Calculated properties

Al9 Cu2 La1 (I41/amd, #141) by r²SCAN => 400–700 nm absorption cross section per volume of a sphere in water in the small-particle limit 9.5 μm²/μm³, 700–1350 nm absorption cross section per volume of a sphere in water in the small-particle limit 1.8 μm²/μm³
germanium diphosphide (GeP2) (Pbam, #55) by r²SCAN+rVV10 => electron effective mass along c 0.13 m_0, electron effective mass along b 1.1 m_0, a-axis electron effective mass 1.7 m_0
pyrochlore dysprosium ruthenate, Mössbauer signal from 99Ru nuclei by r²SCAN => δIS (Ru, rel. to Ru metal) -0.25 mm/s, electric quadrupole interaction parameter eQV_zz for ruthenium -1.21 mm/s, main component Vzz of the EFG tensor at Ru -15.6 ×10²¹ V/m², Ru quadrupolar asymmetry parameter ηQ 0.04
Cl6 Li1 Sc1 Sr1 (P-31c, #163) by r²SCAN+rVV10 => electron eff. mass (ab plane) 13 m_0, electron effective mass along c 27 m_0
Co2 Hf3 In3 (P-62m, #189) by r²SCAN => unscreened intraband plasma energy 3.20 eV, lowest principal unscreened plasma frequency 2.64 eV, ħω of the lowest plasmon 14.65 eV, fraction of incident sunlight absorbed by an opaque specimen 45 %, visible light transmission (VLT) through a 10 nm film 17 %, width of the hyperbolic region 0.00 eV
thallium copper carbonate (Tl2Cu(CO3)2) (P21/c, #14) by r²SCAN => V/N 14.4 Å³ per atom; vs lab value: volume 14.33 Å³/atom (diffraction)
Cd2 Mg1 O6 Te1 (P21/c, #14) by r²SCAN => electron effective mass at 7° from [10−1] 0.28 m_0, electron effective mass perpendicular to that direction 0.27 m_0
B6 Ni12 Sr1 (R-3m, #166) by r²SCAN => first-neighbor distance r(Ni–B) 2.02 Å, first-neighbor distance r(Sr–Ni) 3.12 Å
Bi3 Ca4 La2 O2 (I4/mmm, #139) by r²SCAN+rVV10 => ΔEf -1.91 eV atom⁻¹
Bi1 Ge2 Sc6 Se3 (C2/m, #12) by r²SCAN => Bi quadrupolar coupling constant CQ (absolute value) 31.4 MHz, highest ν_NQR(Bi) 4.96 MHz
Hg1 P2 Rb4 S8 (P-1, #2) by r²SCAN + SOC => SOC-induced valence-band spin splitting 0.00 meV, coefficient α of the SOC-induced valence-band spin splitting 0.00 eV Å, conduction-electron spin splitting 0.00 meV, spin-splitting parameter α of the conduction band 0.00 eV Å
Ag2 F5 Rb1 (C2/c, #15) by HSE06 => theoretical electronic band gap 2.54 eV
As7 Pd12 Y2 (P-3, #147) by r²SCAN => occupation n_4d per Y atom 2.1, mean energy of the filled yttrium 4d states measured from the Fermi level -2.83 eV, occupation n_4d per Pd atom 9.2, mean energy of the filled palladium 4d states measured from the Fermi level -3.45 eV, occupation n_4s per As atom 1.6, mean energy of the filled arsenic 4s states measured from the Fermi level -12.18 eV
Ba2 Pd4 Sn3 (Cmce, #64) by r²SCAN => V/N 23.3 Å³ per atom
Al1 Fe8 (I4/mmm, #139) by r²SCAN => net magnetization 2.24 T, electron spin polarisation at εF -47 %
alpha-K2Hg3Sn2S8 by r²SCAN+rVV10 shifted to the HSE06 gap => theoretical absorption edge offset above Eg 0.91 eV, absorption threshold for vertical transitions at α = 10 μm⁻¹ 3.47 eV, direct contribution to the absorption coefficient at 589 nm 0.00 per μm, ideal solar cell efficiency η (thickness L = 0.5 μm, direct absorption) 3.1 %
Br1 H1 Pa1 Se1 (R3m, #160) by r²SCAN+rVV10 => main component Vzz of the EFG tensor at H -0.48 ×10²¹ V/m², H quadrupolar asymmetry parameter ηQ 0.00, H quadrupolar coupling constant CQ (absolute value) 0.033 MHz, highest ν_NQR(H) 0.025 MHz, main component Vzz of the EFG tensor at Se 2.59 ×10²¹ V/m², Se quadrupolar asymmetry parameter ηQ 0.00
O6 Rb3 Sb1 Sr2 (C2/m, #12) by r²SCAN => DOS effective mass md* of the conduction band 0.40 m_0, effective conduction band density of states (300 K) 6.4e+18 cm^-3, energy separation between the two lowest conduction bands 2.53 eV, hole eff. mass 4.5 m_0, mh* (DOS) 13 m_0, 300 K effective density of valence-band states NV 1.2e+21 cm^-3
As1 Co1 Te1 (P21/c, #14) by r²SCAN => 400–700 nm absorption cross section per volume of a sphere in water in the small-particle limit 7.2 μm²/μm³, 700–1350 nm absorption cross section per volume of a sphere in water in the small-particle limit 1.7 μm²/μm³
Br1 Cl3 Na4 O12 (R3, #146) by r²SCAN => DOS effective mass md* of the conduction band 22 m_0, effective conduction band density of states (300 K) 2.7e+21 cm^-3, energy separation between the two lowest conduction bands 0.00 eV, hole eff. mass 10 m_0, mh* (DOS) 20 m_0, 300 K effective density of valence-band states NV 2.2e+21 cm^-3
In1 Sr2 Zn3 (Cm, #8) by r²SCAN => width of the hyperbolic region 0.00 eV, mean imaginary dielectric constant ε₂ due to interband transitions at wavelengths of 800 to 2500 nm 39
Ge1 Rh5 Zr2 (Pbam, #55) by r²SCAN => mean net atomic charge of Zr from Bader analysis 1.75 e, mean net atomic charge of Rh from Bader analysis -0.73 e, mean net atomic charge of Ge from Bader analysis 0.13 e
Sc5SiSe5 (C2/m) by r²SCAN => main component Vzz of the EFG tensor at Si 0.87 ×10²¹ V/m², Si quadrupolar asymmetry parameter ηQ 0.25
Ag7 Sr1 Zn5 (Imm2, #44) by r²SCAN => V/N 17.5 Å³ per atom